{"compound": "Bi3Te4", "space_group": "R-3m", "method": "r²SCAN+rVV10", "lowest E_f (antisite pair) [eV]": 0.36}
{"compound": "Na2Li2Zn3S5", "space_group": "R3m", "system": "P on S's site", "method": "the study of a defect (r²SCAN, against HSE06's band edges, with one trapped carrier's self-interaction removed)", "defect formation energy E_f (EF at midgap, most favorable chemical potentials) [eV]": 0.39, "photon energy at the acceptor emission maximum [eV]": 1.75}
{"compound": "La5Al3Ti3O18", "space_group": "C2/m", "method": "HSE06 hybrid DFT", "theoretical Eg [eV]": 4.8}
{"compound": "Li4Sr2LuAlSiN6", "space_group": "Cm", "method": "HSEsol", "theoretical Eg [eV]": 3.5}
{"compound": "purple plague (AuAl2)", "space_group": "Fm-3m", "system": "spin-restricted", "method": "r2SCAN meta-GGA", "mean atomic volume [Å³ per atom]": 18, "experimental value": "AuAl2 (Fm-3m): volume 18.00 Å³/atom (diffraction)"}
{"compound": "PbZr2O6", "space_group": "P21/c", "method": "r2SCAN meta-GGA", "shear modulus G [GPa]": 63, "Young's modulus [GPa]": 167}
{"compound": "Cs2BaZn4Ga4Sb8O32", "space_group": "P-4", "method": "a learned potential, on slabs that it relaxed and DFT didn't", "Wulff-averaged surface energy from slabs optimized by a machine learning interatomic potential without DFT relaxation [J m-2]": 0.64, "fractional contribution of the dominant facet family to the Wulff surface area, using MLFF-relaxed rather than DFT-relaxed slabs [%]": 80, "flatness of the equilibrium crystal shape from slabs relaxed with a machine-learning potential rather than DFT": 1, "elongation of the equilibrium crystal shape from slabs relaxed with a machine-learned potential rather than DFT": 2.62, "ECS sphericity from MLFF-relaxed slabs without DFT relaxation": 0.77}
{"compound": "Sr3Pd4H12", "space_group": "Im-3m", "method": "r2SCAN meta-GGA", "mean atomic volume [Å³ per atom]": 11}